DFT results

formula, symmetry, system, method, remark, result, measured
tetragonal ordered Mg0.5Hg0.5Te, "I-42d, #122", -, r2SCAN+rVV10, -, modulus of rigidity (G) 13 GPa; Young modulus 35 GPa, -
rhombohedral KPt2S3, "R-3m, #166", -, r2SCAN, -, modulus of rigidity (G) 17 GPa; Young modulus 45 GPa, -
cubic ordered HgTe0.75S0.25, "P-43m, #215", temperature: 300, Boltzmann equation in r2SCAN, -, average phonon broadening relative to mode frequency at room temperature from the BTE with the r2SCAN functional 21.47 %, -
orthorhombic Ir2S3, "Pbcn, #60", -, "a photodiode's simulation (drift-diffusion, with HSE06's gap and carriers and r2SCAN+rVV10's spectrum)", "for evenly absorbed light, since the calculation absorbs none", photodiode 3 dB bandwidth 38.57 GHz; saturation current density J_sat 26706.3 A/cm², -
Zr2Se3S, Pm, (10-1) surface, r2SCAN+rVV10, -, surface energy σ 0.59 J/m^2, -
rhombohedral Sc2CI2, "R-3m, #166", -, HSE06+D3, -, average volume per atom 21.8 A^3/atom, -
orthorhombic NiTeO3, "Pnma, #62", -, r2SCANh, -, net magnetic moment μ 0.00 μB per atom, -
orthorhombic C4N6, "Cmce, #64", -, r2SCAN, -, ρ_calc 1.49 g cm⁻³; ΔE vs. competing phases 716 meV/atom; cohesive energy E_c 5.21 eV per atom, -
rhombohedral Tb7RhI12, "R-3, #148", -, HSE06, 4f levels left out, calculated direct gap E_g^dir 0.70 eV, -
scheelite-type YAsO4, -, -, r2SCAN+rVV10, -, bulk modulus B 165 GPa, "bulk modulus = 149 GPa (powder, 295 K, synchrotron XRD in a diamond-anvil cell)"
rhombohedral Bi2MgSnO6, "R3, #146", (2-1-13) surface, r2SCAN+rVV10, -, surface energy σ 1.17 J/m^2, -
monoclinic Mg2HgTe3, "Cc, #9", -, HSE06, -, calculated direct gap E_g^dir 2.07 eV, -